Calculations on oxygen-site fluorine in CoB2SnO6 (R-3, rhombohedral) (1 in 18) with HSE06 (remark: doubtful) yield a calculated maximum bandgap in the neighbourhood of the Fermi energy of 2.074 eV.

With HSE06, we obtain for neutral interstitial hydrogen in cesium titanium phosphide Cs2TiP2 (Ibam, orthorhombic) (30-atom cell) a calculated maximum bandgap in the neighbourhood of the Fermi energy of 1.045 eV, a calculated HOMO-LUMO gap of 1.045 eV, a cell spin magnetic moment of 1 μB and a largest on-site spin moment of 0.523 μB.

Calculations on fluorine-site bromine in B2 KF (1 in 16) with PBEsol yield a calculated maximum bandgap in the neighbourhood of the Fermi energy of 5.885 eV and a calculated HOMO-LUMO gap of 5.885 eV. Experiment gives undoped KF (Fm-3m) a band gap of 10.8 eV.

Calculations on Sb substituting for Zn (site 2 of 3) in 6H-ZnS (P63mc) (1 in 18) with r²SCAN yield a calculated maximum bandgap in the neighbourhood of the Fermi energy of 0.926 eV and a calculated HOMO-LUMO gap of 0.926 eV. Experimentally, undoped ZnS (6H, P63mc) has a band gap of 3.84 eV.

Calculations on LiHSe (Cc) with DD-RSH-CAM yield a calculated maximum bandgap in the neighbourhood of the Fermi energy of 5.088 eV and a calculated HOMO-LUMO gap of 5.088 eV.

Calculations on silicon-site beryllium (site 2 of 2) in SiO2 (P212121, orthorhombic) (6.25% Be) with HSE06 yield a calculated maximum bandgap in the neighbourhood of the Fermi energy of 4.996 eV, a calculated HOMO-LUMO gap of 1.561 eV, a cell spin magnetic moment of 2 μB and a largest on-site spin moment of 0.404 μB. In the lab, undoped SiO2 (phase not stated) shows a band gap of 9.0 eV (indirect).

With HSE06, we obtain for tin-site lead in tin titanium oxide SnTi3O7 (P21/m, monoclinic) (1 in 4) a calculated maximum bandgap in the neighbourhood of the Fermi energy of 2.621 eV and a calculated HOMO-LUMO gap of 2.621 eV.

Calculations on Pb3SSeTe (C2/m, monoclinic) with WC yield a calculated maximum bandgap in the neighbourhood of the Fermi energy of 0.305 eV and a calculated HOMO-LUMO gap of 0.305 eV.

With r2SCAN+D3(BJ)-ATM, we obtain for hafnium-site titanium in potassium copper hafnium sulfide KCuHfS3 (Cmcm, orthorhombic) (1 in 6) a calculated maximum bandgap in the neighbourhood of the Fermi energy of 0.491 eV and a calculated HOMO-LUMO gap of 0.491 eV. In the lab, KCuHfS3 (Cmcm) shows an optical gap of 1.7 eV (roughly, at an unstated temperature, by diffuse reflectance, on a powder).

With HSE06, we obtain for the neutral titanium vacancy in calcium magnesium titanium oxide CaMg2Ti2O7 (Imm2, orthorhombic) (24-atom cell) a calculated maximum bandgap in the neighbourhood of the Fermi energy of 1.429 eV, a calculated HOMO-LUMO gap of 1.364 eV, a cell spin magnetic moment of 4 μB and a largest on-site spin moment of 0.878 μB.

Calculations on a neutral Nb-on-Mo antisite (site 2 of 2) in a sheet of NbMo2Se6 (27-atom cell) with HSE06+SOC yield a calculated maximum bandgap in the neighbourhood of the Fermi energy of 0.998 eV, a cell spin magnetic moment of 1.985 μB, a largest on-site spin moment of 0.378 μB and a magnitude of the largest atomic orbital magnetic moment of 0.169 μB.

With PBEsol0, we obtain for the neutral oxygen vacancy (site 2 of 4) in NaLaNiWO6 (P21/m, monoclinic) (40-atom cell) a calculated maximum bandgap in the neighbourhood of the Fermi energy of 1.524 eV, a calculated HOMO-LUMO gap of 1.072 eV, a cell spin magnetic moment of 6 μB and a largest on-site spin moment of 1.732 μB.

Calculations on ZnSiO3 (Ibam, orthorhombic) with HSE06 yield a calculated maximum bandgap in the neighbourhood of the Fermi energy of 5.381 eV and a calculated HOMO-LUMO gap of 5.381 eV.

Calculations on kesterite Cu2ZnGeS4 (I-4, tetragonal) with r2SCAN0 yield a calculated maximum bandgap in the neighbourhood of the Fermi energy of 3.056 eV and a calculated HOMO-LUMO gap of 3.056 eV. In the lab, it shows a band gap of 2.25 eV (single crystal, spectroscopic ellipsometry at room temperature).

With HSE06, we obtain for neutral antisite selenium on the tellurium sublattice (site 1 of 4) in Cd6SSeTe4 (P3m1, trigonal) (36-atom cell) a calculated maximum bandgap in the neighbourhood of the Fermi energy of 1.048 eV and a calculated HOMO-LUMO gap of 1.048 eV.

With HISS, we obtain for Ge substituting for As in MgSnPAs (I212121) (1 in 8) (remark: doubtful) a calculated maximum bandgap in the neighbourhood of the Fermi energy of 0.854 eV.